r2SCAN+rVV10 run on Sb [#164] finished: enthalpy of formation = 0.1 eV per atom [observed: Sb (amorphous, IV explosive): formation enthalpy 2.54 kcal/mol (298 K)]
r2SCAN run on Hf5CuGe3 [#193] finished: volume per atom = 18 Å³ per atom
r2SCAN+D4 run on Ag2PS3 [#2] finished: ρ_calc = 4.56 g/cm³
r2SCAN+U run on CoHfF6 [#148] finished: net magnetization = 0.0 Bohr magnetons per atom
r2SCANh run on BaAl4S7 [#42] finished: volume per atom = 23 Å³ per atom [observed: BaAl4S7 (Pmn21): volume 22.61 Å³/atom (293 K, diffraction)]
r2SCAN run on Sr2Ag(PO4)2 [C2/m] finished: calculated bandgap energy = 0.8 eV
r2SCAN+rVV10 run on Cs2AgGaF6 [#225] finished: B0 = 58 GPa
r2SCAN+U run on Li2V3O7 [P1] finished: calculated smallest direct gap = 1.19 eV
HSE06 run on TlAg3Se2 [#164] finished: net magnetization = 0.0 Bohr magnetons per atom
r2SCAN+D4 run on LaAcBiI5 [#12] finished: ρ_calc = 6.17 g/cm³, energy above the convex hull of competing phases = 34 meV atom⁻¹
r2SCAN run on Ba2YbReO6 [#225] (remark: the magnetic order is undecided) finished: maximum local moment m_max = 0.73 μB, saturation magnetisation μ_0M_s = 0.08 T, magnitude of the spin polarisation P at the Fermi energy = 100 %
HSEsol run on KAlS2 [#15] finished: volume per atom = 26 Å³ per atom
PBE run on ErRuSn [#44] (remark: 4f moments left out) finished: net magnetization = 0.0 Bohr magnetons per atom
PBE run on Mn3AlC [#221] finished: volume per atom = 11 Å³ per atom
HSE06 run on Al(CO3)(OH)·H2O [#7] finished: net magnetization = 0.0 Bohr magnetons per atom
HSE06 run on CdMnS2 [#160] finished: calculated bandgap energy = 2.7 eV [observed: Mn0.5Cd0.5S (alloy): optical gap 2.24 eV (powder, direct-gap plot, (αhν)^2, diffuse reflectance Tauc plot)]
G₀W₀@r2SCAN run on YOBr [#129], start: r²SCAN finished: minimum direct band gap Eg (G0W0 on r2SCAN) = 6.76 eV, lowest direct bandgap relative to the fundamental bandgap (one-shot GW from r2SCAN) = 0.00 eV
r2SCAN run on OsBe2B3 [#160] finished: enthalpy of formation = 0.1 eV per atom
HSE06 run on KLiZnO2 [#119] finished: calculated bandgap energy = 3.8 eV
r2SCAN+U run on LaMn2AsF4 [#119] finished: net magnetization = 0.0 Bohr magnetons per atom
PBE run on Sr2RhH5 [#107] finished: enthalpy of formation = -0.6 eV per atom
HSE06 run on vacancy-ordered double perovskite Rb2PbCl6 [Fm-3m] finished: enthalpy of formation = -1.4 eV per atom [observed: formation enthalpy -1293 kJ/mol (single crystal, 298 K)]
r2SCAN run on HfFe6P4 [P-6m2] finished: volume per atom = 12 Å³ per atom
r2SCAN run on TiMoGe [Pnma] finished: net magnetization = 0.0 Bohr magnetons per atom
r2SCAN+U run on Y3Fe5O12 [#5] finished: volume per atom = 12 Å³ per atom [observed: Y3Fe5O12 (Ia-3d): volume 11.84 Å³/atom (diffraction)]
r2SCAN+rVV10, Reuss's bound at 300 K run on Cu2GaS2Br [#119] finished: BR (300 K, r2SCAN) = 71 GPa
r2SCAN run on CaWO4 [#63] finished: shear modulus G = 24 GPa, E = 60 GPa [observed: CaWO4 (I41/a): Young's modulus 96 GPa; CaWO4 (scheelite, I41/a): shear modulus 37.4 GPa (single crystal, 298 K, isotropic average)]
HSE06 run on Ba3AsAt3 [Pmmm] finished: calculated bandgap energy = 1.8 eV
r2SCAN run on BaCo12B6 [R-3m] finished: net magnetization = 0.5 Bohr magnetons per atom
r2SCAN run on Mn2FeTaO6 [#1] finished: calculated bandgap energy = 0.6 eV
r2SCAN+rVV10 run on NaBeF3 [#14] finished: enthalpy of formation = -3.3 eV per atom
r2SCAN run on NbB3 [#12] finished: net magnetization = 0.0 Bohr magnetons per atom